First-principles data

β-tritin tetranitride, +2% equibiaxial strain in (11-20), other strain components zero; DFT (PBE); average distance from each atom to its closest neighbor: 2.075 Å; minimum first-shell coordination distance d_min of Sn: 2.068 Å; distance from Sn to its farthest first-shell neighbor: 2.097 Å
ordered CdSe0.6Te0.4 in Imm2, [100]–[001] shear strain: +1.12%; DFT (PBE); average distance from each atom to its closest neighbor: 2.719 Å; minimum first-shell coordination distance d_min of Se: 2.682 Å; distance from Se to its farthest first-shell neighbor: 2.717 Å
ordered PdSi0.25Ge0.75 in Pm, in the Ni4SiGe3 lattice; DFT (PBE); average distance from each atom to its closest neighbor: 2.394 Å; mean distance between the palladium site and the 10 closest atoms: 2.568 Å
WVS4 in P-3m1, +2% equibiaxial strain in (0001), other strain components zero; PBE+D3(BJ); average distance from each atom to its closest neighbor: 2.389 Å; minimum first-shell coordination distance d_min of S: 2.358 Å; distance from S to its farthest first-shell neighbor: 2.419 Å
titanium(IV) oxide in Fm-3m, in the HfO2 lattice; DFT (PBE); average distance from each atom to its closest neighbor: 2.196 Å; mean distance between the titanium site and the 8 closest atoms: 2.196 Å
Sr2PbZrO6 in P4/mmm, in the Sr2TiZrO6 lattice; DFT (PBEsol); average distance from each atom to its closest neighbor: 2.166 Å; mean distance between the lead site and the 6 closest atoms: 2.022 Å
PtAsF, atomically thin sheet, +3% in-plane uniaxial strain perpendicular to the shortest lattice vector; DFT (PBEsol); average distance from each atom to its closest neighbor: 2.335 Å; separation of the outermost nuclei along the surface normal: 2.513 Å; minimum first-shell coordination distance d_min of Pt: 2.307 Å; distance from Pt to its farthest first-shell neighbor: 2.406 Å; in-plane transverse strain: -1.167 %
Nb5S8, sheet, +3.2% biaxial strain in its plane; DFT (PBE); average distance from each atom to its closest neighbor: 2.498 Å; separation of the outermost nuclei along the surface normal: 9.404 Å; minimum first-shell coordination distance d_min of Nb: 2.475 Å; distance from Nb to its farthest first-shell neighbor: 2.557 Å
ordered InSe0.5S0.5, atomically thin sheet, under an in-plane biaxial strain of +2%; DFT (PBE); average distance from each atom to its closest neighbor: 2.631 Å; separation of the outermost nuclei along the surface normal: 5.190 Å; minimum first-shell coordination distance d_min of In: 2.588 Å; distance from In to its farthest first-shell neighbor: 2.822 Å
Ga3N2P in P3m1, +2.4% equibiaxial strain in (0001), other strain components zero; r2SCAN meta-GGA; average distance from each atom to its closest neighbor: 2.042 Å; minimum first-shell coordination distance d_min of N: 1.953 Å; distance from N to its farthest first-shell neighbor: 2.094 Å
Au2PtSnO4 in P-3m1; DFT (PBE) (remark: doubtful); average distance from each atom to its closest neighbor: 2.103 Å; lattice constant a: 3.431 Å; cell length c: 12.16 Å
LaLiGa3 in I-4m2, in the LaCuGa3 lattice; DFT-LDA; average distance from each atom to its closest neighbor: 2.605 Å; mean distance between the lithium site and the 4 closest atoms: 2.498 Å
NiPt in Pm-3m, in the NiHg lattice; DFT (PBEsol); average distance from each atom to its closest neighbor: 2.683 Å; mean distance between the platinum site and the 8 closest atoms: 2.683 Å
ZrSnS4, sheet, on the lattice of ZrSnSe4; DFT (PBEsol); average distance from each atom to its closest neighbor: 2.566 Å; separation of the outermost nuclei along the surface normal: 2.806 Å; mean distance between the sulfur site and the 3 closest atoms: 2.595 Å
lead monotelluride, atomically thin sheet; DFT (PBEsol); average distance from each atom to its closest neighbor: 2.987 Å; separation of the outermost nuclei along the surface normal: 3.150 Å; lattice constant a: 4.418 Å; unit-cell parameter b: 11.94 Å; mean distance between the lead site and the 5 closest atoms: 3.214 Å
palladium; DFT (PBE); average distance from each atom to its closest neighbor: 2.788 Å; lattice constant a: 3.943 Å; mean distance between the palladium site and the 12 closest atoms: 2.788 Å; vs observed: a = 3.891 Å
AgThCuS3 in Cmcm, in the KThCuS3 lattice; r2SCAN meta-GGA; average distance from each atom to its closest neighbor: 2.517 Å; mean distance between the silver site and the 6 closest atoms: 2.831 Å
polar orthorhombic zirconium(IV) oxide; DFT (PBEsol) (remark: doubtful); average distance from each atom to its closest neighbor: 2.060 Å; lattice constant a: 5.247 Å; unit-cell parameter b: 5.039 Å; cell length c: 5.060 Å; mean distance between the zirconium site and the 7 closest atoms: 2.150 Å; vs observed: a = 5.26, b = 5.068, c = 5.077 Å (diffraction, on the paper's own axes)
TlSbZr2O6 in Amm2, in the TlSbTi2O6 lattice; DFT (PBEsol); average distance from each atom to its closest neighbor: 2.022 Å; mean distance between the zirconium site and the 4 closest atoms: 1.976 Å
Ag3Zn3Sn2 in Pmm2, [010]–[001] shear strain: +3.38%; DFT (PBE); average distance from each atom to its closest neighbor: 2.824 Å; minimum first-shell coordination distance d_min of Ag: 2.740 Å
NiTa2 in Fm-3m, +1.6% strain along [001], no Poisson relaxation; DFT (PBEsol); average distance from each atom to its closest neighbor: 2.562 Å; minimum first-shell coordination distance d_min of Ta: 2.562 Å; distance from Ta to its farthest first-shell neighbor: 2.562 Å
In2AlNSb2 in I-4m2, -3% equibiaxial strain in (001), other strain components zero; DFT (PBEsol); average distance from each atom to its closest neighbor: 2.396 Å; minimum first-shell coordination distance d_min of Al: 2.566 Å; distance from Al to its farthest first-shell neighbor: 2.566 Å
SrPbGeO4 in P2_12_12_1, +2.25% equibiaxial strain in (010), other strain components zero; DFT (PBE); average distance from each atom to its closest neighbor: 1.968 Å; minimum first-shell coordination distance d_min of O: 1.772 Å; distance from O to its farthest first-shell neighbor: 1.809 Å
ordered HfS0.5Se1.5 in P3m1, +2.4% strain along [11-20], no Poisson relaxation; PBE+D3(BJ); average distance from each atom to its closest neighbor: 2.621 Å; minimum first-shell coordination distance d_min of Se: 2.659 Å; distance from Se to its farthest first-shell neighbor: 2.693 Å
MnB2VO6 in R-3, [11-20]–[1-100] shear strain: +3.38%; DFT (PBEsol); average distance from each atom to its closest neighbor: 1.506 Å; minimum first-shell coordination distance d_min of B: 1.379 Å; distance from B to its farthest first-shell neighbor: 1.387 Å
TiGeSiN4 in Cm, in the SnGeSiN4 lattice; DFT (PBEsol); average distance from each atom to its closest neighbor: 1.884 Å; mean distance between the titanium site and the 6 closest atoms: 2.073 Å
GaAl2PAs2 in Imm2, in the InAl2PAs2 lattice; DFT (PBE); average distance from each atom to its closest neighbor: 2.476 Å; mean distance between the gallium site and the 4 closest atoms: 2.516 Å
HfSnSe2Te2, atomically thin sheet; r2SCAN meta-GGA; average distance from each atom to its closest neighbor: 2.739 Å; separation of the outermost nuclei along the surface normal: 3.355 Å; lattice constant a: 3.858 Å; unit-cell parameter b: 7.012 Å; mean distance between the tin site and the 6 closest atoms: 2.871 Å
MgMnTe2 in Cm, +2.25% strain along [001], no Poisson relaxation; DFT (PBEsol); average distance from each atom to its closest neighbor: 2.718 Å; minimum first-shell coordination distance d_min of Te: 2.695 Å; distance from Te to its farthest first-shell neighbor: 2.834 Å
Sc6InSnC2 in Fm-3m, +2% uniaxial strain along [110], other dimensions held; DFT (PBE); average distance from each atom to its closest neighbor: 2.465 Å; minimum first-shell coordination distance d_min of Sc: 2.268 Å; distance from Sc to its farthest first-shell neighbor: 2.291 Å
face-centered cubic quicksilver in Fm-3m; DFT (PBE) (remark: doubtful); average distance from each atom to its closest neighbor: 3.528 Å; lattice constant a: 4.989 Å; shortest Hg–X distance (X any atom): 3.528 Å
Cs2SnCdI6 in P4/m, +1.5% equibiaxial strain in (100), other strain components zero; DFT (PBE); average distance from each atom to its closest neighbor: 3.274 Å; minimum first-shell coordination distance d_min of Sn: 3.183 Å; distance from Sn to its farthest first-shell neighbor: 3.224 Å